Simulation summary

compound; symmetry; case; functional; remark; highest-frequency Γ mode without LO–TO splitting [1/cm]; lab value
cubic TiLaO3; Pm-3m, No. 221; -; DFT (PBEsol); without LO-TO splitting; 642; TiLaO3 (Pnma): highest zone-centre phonon = 655 cm⁻¹ (300 K, polarized micro-Raman)
Rh1 Si1 Ta4; I422, No. 97; -; r2SCAN meta-GGA; without LO-TO splitting; 401; -
Fe2 Mn2 Pt3; C2/m, No. 12; -; MACE-MPA-0 (machine-learned potential); "not the ground state; without LO-TO splitting"; 222; -
Zr3PtNiAgAl3; P-6; -; HSE06 hybrid DFT; without LO-TO splitting; 340; -
Hf3 In1; P63/mmc, No. 194; -; MACE-MPA-0 (machine-learned potential); without LO-TO splitting; 129; -
Ni5 Rh3; I-4m2, No. 119; -; DFT (PBEsol); without LO-TO splitting; 267; -
Ag2 Cu7; Immm, No. 71; -; EAM (force field); without LO-TO splitting; 255; -
Be4 Cd1 Se5; P3m1, No. 156; -; GFN1-xTB (tight binding); without LO-TO splitting; 594; -
Al1 Co2 Fe2; R-3m, No. 166; -; PET-OMat-S (machine-learned potential); without LO-TO splitting; 343; -
Se2 Tl1 Yb1; P63/mmc, No. 194; -; DFT (PBEsol); without LO-TO splitting; 195; -
ordered Ta0.4Nb0.6; I4/mmm, No. 139; -; DFT (PBEsol); without LO-TO splitting; 202; -
Co1 Mo15; Pm-3m, No. 221; -; SevenNet-0 (machine-learned potential); without LO-TO splitting; 199; -
Cd2 Ga1 Na1 O4; I-42m, No. 121; -; DFT (PBEsol); without LO-TO splitting; 616; -
N2 O5 Ti4; I4cm, No. 108; using the Zr4N2O5 cell parameters; DFT (PBEsol); without LO-TO splitting; 735; -
cadmium germanium nitride (CdGeN2); R-3m, No. 166; -; optPBE-vdW; without LO-TO splitting; 855; -
CaYCu2Sn2; P-3m1; -; HSE06 hybrid DFT; without LO-TO splitting; 193; -